First-principles data

* FePt2Ni [Pmmm], -1.2% uniaxial strain along [001]: PBE electronic density of states near the Fermi level (within about 0.2 eV) 1.005 states/eV per atom, average v<sub>F</sub> 3.238 10⁵ m/s, degree of spin polarisation around E<sub>F</sub> -42.66 %, largest on-site spin moment 3.034 Bohr magnetons
* GaS (gallium monosulfide), 2D slab: PBEsol (remark: doubtful) directionally averaged hole effective mass (harmonic mean) 3.188 m_0
* Sc<sub>2</sub>Ru<sub>3</sub>Ni<sub>3</sub>C<sub>2</sub> [P-4m2]: PET-OMat-S (machine-learned potential) mean atomic volume 12.6 A^3/atom
* Ni<sub>5</sub>Ga<sub>4</sub>Ge [Cmcm]: PBE largest on-site spin moment 0.000 Bohr magnetons
* ZrMo<sub>5</sub>N<sub>6</sub> [C2/m]: SCAN electronic density of states near the Fermi level (within about 0.4 eV) 0.368 states/eV per atom
* β-carborundum, +2% biaxial (111) strain at constant perpendicular cell length: CHGNet 0.3.0 (machine-learned potential) strain energy 11.92 meV/atom, mean in-plane stress σ<sub>∥</sub> (positive = tensile) 8.784 GPa
* wurtzite GaAs [P63mc]: revTPSS mean atomic volume 22.8 A^3/atom [lab value: GaAs (F-43m): volume 22.59 Å³/atom (diffraction)]
* SnSiGe2 [P63mc], -1.6% biaxial strain in the (0001) plane: MACE-MPA-0 (machine-learned potential) mean atomic volume 25.0 A^3/atom